Simulation summary

MgNiTe4(001) (P2_1/c), 10.0 Å slab
functional: DFT (PBEsol)
average nearest-neighbor distance ⟨d_NN⟩: 2.595 Å
vertical distance between the film's topmost and bottommost nuclei: 8.554 Å
closest atom–atom distance: 2.528 Å

BAs (P-6m2)
functional: DFT (LDA)
volume per atom: 17.6 Å³ per atom
experiment: BAs (F-43m): volume = 13.63 Å³/atom (diffraction)

MgSc2Ga2(100) (P4/mbm), 10.9 Å slab
functional: DFT (PBEsol)
average nearest-neighbor distance ⟨d_NN⟩: 2.725 Å
vertical distance between the film's topmost and bottommost nuclei: 9.541 Å
closest atom–atom distance: 2.538 Å

FeB-type TiSi(100) (Pnma), 16.3 Å slab
functional: DFT (PBE)
surface energy γ: 2.32 J/m²

ordered W0.5Mo0.5S2 (R3m), S-site P (P_S) (site 4 of 4), 1-in-16 replacement
functional: MACE-MPA-0+D3(BJ) (machine-learned potential)
energy of substitution: 1.53 eV

Hf2VN3 (P-3m1), Zr substituting for Hf (site 1 of 2), 25% Zr
functional: DFT (r2SCAN)
density of states within about 0.4 eV of the Fermi energy: 0.466 states/eV per atom

ordered Sc0.6Ga0.4N(110) (I4/mmm), 4.4 Å slab
functional: DFT (PBEsol)
IP: 3.87 eV

HfSiO4 (Pmn2_1)
functional: MACE-MPA-0+D3(BJ) (machine-learned potential)
volume per atom: 10.1 Å³ per atom
experiment: HfSiO4 (I41/amd): volume = 10.73 Å³/atom (diffraction)

MnVO4 (Cmmm)
functional: DFT (LDA)
density of states within about 0.4 eV of the Fermi energy: 0.503 states/eV per atom
spin polarization near E_F: -30.06 %
max. atomic spin moment m_s: 2.314 Bohr magnetons

TaGaP (P-62m), P-site As (As_P) (next to 3 Ga and 6 Ta), 11.1% As doping
functional: DFT (PBEsol)
a-axis lattice constant: 6.953 Å
c lattice constant: 3.351 Å
average nearest-neighbor distance at the 9-coordinate dopant site: 2.658 Å
per-atom volume change ΔV/V_0: 1.294 %

H2MgO2, sheet
functional: hybrid DFT (HSE06)
IP: 5.75 eV

Zr4CAs4 (I4/mmm), (100) surface, 7.0 Å film
functional: DFT (PBEsol)
workfunction: 4.14 eV

rock-salt MgO
functional: hybrid DFT (HSE06)
calculated largest eigenvalue gap in the neighborhood of the Fermi level: 6.596 eV
calculated occupied-unoccupied gap: 6.596 eV
experiment: band gap = 7.6 eV

2H-WTe2 (P63/mmc), As substituting for Te, 1 in 16
functional: DFT (PBE)
remark: doubtful: it includes the strain energy of another functional's geometry
energy of substitution: 0.60 eV

rhombohedral Al4C3(11-20), 5.0 Å slab
functional: WC
remark: doubtful: it includes the strain energy of another functional's geometry
surface energy γ: 2.23 J/m²

Ge3BrI5 (P3m1), neutral vacancy on the Br sublattice (V_Br), cell size N_atoms = 36
functional: rVV10
average outward movement of the atoms coordinating the defect site: -0.157 Å
maximum host-atom displacement Δr_max: 0.233 Å

ordered Sc0.5Al0.5N(10-10) (R-3m), 5.3 Å slab
functional: hybrid DFT (HSE06)
calculated smallest direct gap: 1.744 eV

ordered Sn0.25Ge0.25Si0.5O2 (C2)
functional: SevenNet-0 (machine-learned potential)
formation energy per atom: -2.16 eV/atom

Sc3Al2N5 (R-3m), neutral Sc vacancy (site 2 of 2), 40-atom cell, from the pure elements
functional: AM05
remark: doubtful: it includes the strain energy of another functional's geometry
E_form: 9.65 eV

SbOBr (P4/nmm), neutral vacancy on the Sb sublattice (V_Sb), cell size N_atoms = 24
functional: PBE+D3(BJ)
average outward movement of the atoms coordinating the defect site: 0.225 Å
maximum host-atom displacement Δr_max: 0.229 Å

ordered Sn0.5Ge0.5Se0.5Te0.5 (Pmc2_1), 2D sheet, 1 monolayer
functional: rev-vdW-DF2
remark: doubtful
CBM depth below vacuum: 3.52 eV

Cd2SbAuTe5 (P3m1)
functional: rev-vdW-DF2
density of states within about 0.4 eV of the Fermi energy: 0.436 states/eV per atom

ZrSSe (P-3m1)
functional: hybrid DFT (HSE06)
calculated energy band gap: 1.09 eV
experiment: band gap = 1.46 eV (single crystal, n-type, approximate)

Mo2SSe3 (P-3m1), neutral S-on-Mo antisite (next to 3 S and 3 Se), 36-atom cell, from the pure elements
functional: optB88-vdW
remark: doubtful: it includes the strain energy of another functional's geometry
E_form: 5.63 eV